Calculated properties

In2AlP2As (P3m1) (at 0.5 GPa) was studied in DFT (PBE), where its theoretical band gap equals 0.9 eV.
Within PBE+D3, CuPt-ordered In0.5Ga0.5Sb is found to have a wavenumber of the lowest-lying optical phonon at the Brillouin zone centre (negative if imaginary) of 37.18 1/cm.
Within WC, an ultrathin sheet of B2PN (biaxial in-plane strain ε = +3%) is found to have an elastic strain energy of 44.89 meV per atom and an avg. in-plane σ2D (tension > 0) of 6.332 N/m.
ordered Sn0.25Ge0.25Si0.5O2 (Pm, monoclinic) (biaxially strained by -2% in the (010) plane) was studied in DFT (PBE), where its elastic strain energy equals 10.22 meV per atom and its direction-averaged in-plane stress σip (positive for tension) equals -8.636 GPa.
cubic AlP was studied in DFT (PBE), where its atomic volume equals 21 A^3/atom.
Ir2ScY4Mg (R-3m, rhombohedral) was studied in DFT (PBE), where its density equals 7.372 g/cm³, its average nearest-neighbor distance equals 3.040 Å, its length of lattice vector a equals 5.006 Å, its c equals 25.20 Å and its mean Ir-site bond distance (CN = 14) equals 3.304 Å.
Within PET-OMat-S (machine-learned potential), TiNbSi4 (Amm2) (-1.5% uniaxial strain along [001]) is found to have an atomic volume of 15 A^3/atom.
Ta3Al3N8 (P-6, hexagonal) (P = 10 GPa) was studied in HSE06@PBE, where its theoretical band gap equals 2.0 eV.
InS (P-6m2, hexagonal) (+3% (0001) biaxial strain, out-of-plane dimension fixed) was studied in PET-MAD-S 1.6+D3(BJ) (machine-learned potential), where its wavenumber of the lowest-lying optical phonon at the Brillouin zone centre (negative if imaginary) equals 19.85 1/cm.
Within DFT-LDA, GeSi5 (I-4m2, tetragonal) (remark: without LO-TO splitting) is found to have a highest phonon wavenumber at q = 0 (without LO–TO splitting) of 498 1/cm.
TiNiSi (F-43m) (on the lattice of VNiSi) was studied in DFT (PBE), where its magnetic moment equals 0.0 μ_B/atom.
Within r2SCAN meta-GGA, alpha-Ga2O3 is found to have a theoretical lowest direct bandgap of 3.807 eV. As measured, it has a smallest direct gap of 5.32 eV (corundum).
magnesite (MgCO3) (+3.6% [11-20] uniaxial strain) was studied in PET-OMat-S (machine-learned potential), where its atomic volume equals 10 A^3/atom. In experiments on unstrained MgCO3 (R-3c), the volume is 9.31 Å³/atom (diffraction).
MgPt4Sn (F-43m) was studied in SevenNet-0 (machine-learned potential), where its wavenumber of the lowest-lying optical phonon at the Brillouin zone centre (negative if imaginary) equals -54.04 1/cm.
Within DFT-LDA, cubic Ti2C (biaxially strained by -3% in the (001) plane) is found to have a density of electronic states g(E) within roughly 0.4 eV on either side of the Fermi level of 0.565 states/eV per atom.
Within DFT (PBE), Sn2Sb2Te5 (P-1) is found to have a theoretical band gap of 0.0 eV.
Ni3CoGe8 (P4/mmm, tetragonal) was studied in DFT (PBE) (remark: doubtful: it includes the strain energy of another functional's geometry), where its ΔHf equals -0.1 eV atom⁻¹.
Within PW91, C3Si5 (C2/c) is found to have an electron band mass of 0.29 m_0.
Within PW91, Cu7Ag2NiPt2 (Pmmm, orthorhombic) (remark: doubtful: the average over energy may be far from the value at the Fermi level itself, and can even change the other way) is found to have a density of electronic states g(E) within roughly 0.4 eV on either side of the Fermi level of 0.467 states/eV per atom.
GaScO3 (R3c, rhombohedral) was studied in DFT (PBEsol), where its atomic volume equals 11 A^3/atom.
Within PBE+D3(BJ), Sn3ZnO4 (I4mm, tetragonal) (under uniaxial strain of +2% in the [001] direction, other dimensions fixed) is found to have an electron band mass of 0.36 m_0.
ordered W0.6Mo0.4 (Fmmm, orthorhombic) (biaxially strained by -2% in the (001) plane) was studied in DFT (PBE), where its theoretical band gap equals 0.0 eV.
w-BN (P63mc) was studied in RPBE, where its theoretical lowest direct bandgap equals 8.345 eV. Measurements on BN (hexagonal (layered), P63/mmc) find a smallest direct gap of 6.42 eV (film, 300 K, photocurrent excitation spectroscopy).
Within SevenNet-0 (machine-learned potential), SnHfCd2O6 (R3, rhombohedral) is found to have a G_VRH of 67.33 GPa, a Young's modulus (Voigt–Reuss–Hill average) of 176.2 GPa, a C11 of 271.3 GPa, a C12 of 132.6 GPa, a C13 of 104.5 GPa and a C33 of 187.7 GPa.
PbBPF10 (P-62m, hexagonal) was studied in DFT (PBE) (remark: doubtful), where its hole conductivity effective mass (directional harmonic mean) equals 5.138 m_0.
Nb3N2 (R-3m, rhombohedral) was studied in SevenNet-l3i5 (machine-learned potential) (remark: without LO-TO splitting), where its highest phonon wavenumber at q = 0 (without LO–TO splitting) equals 570 1/cm.
Ga2S2Se (Imm2, orthorhombic) (biaxially strained by +2.4% in the (100) plane) was studied in DFT (PBE), where its elastic strain energy equals 4.339 meV per atom and its direction-averaged in-plane stress σip (positive for tension) equals 1.369 GPa.
InAuCs2Cl6 (Pmn21, orthorhombic) (P = 2 GPa) was studied in DFT (PBE), where its length of lattice vector a equals 4.063 Å, its b-axis length equals 9.388 Å, its c equals 15.30 Å, its density equals 4.498 g/cm³, its average nearest-neighbor distance equals 2.658 Å and its d_min(Cl–first shell) equals 2.381 Å.
Within vdW-DF2, TiPBr (P-6m2, hexagonal) (remark: without LO-TO splitting) is found to have a highest phonon wavenumber at q = 0 (without LO–TO splitting) of 396 1/cm.
MgZn3O4 (P3m1) (-1.2% biaxial strain in the (0001) plane) was studied in DFT (PBE), where its elastic strain energy equals 2.503 meV per atom and its direction-averaged in-plane stress σip (positive for tension) equals -2.586 GPa.
Within r2SCAN meta-GGA, AlIn2As2Sb (P3m1, trigonal) (biaxially strained by -1.6% in the (0001) plane) is found to have an elastic strain energy of 5.537 meV per atom and a direction-averaged in-plane stress σip (positive for tension) of -1.964 GPa.
Within DFT (PBEsol), PtPbCSn (P3m1, trigonal) (P = 12 GPa) is found to have a density of electronic states g(E) within roughly 0.2 eV on either side of the Fermi level of 0.387 states/eV per atom.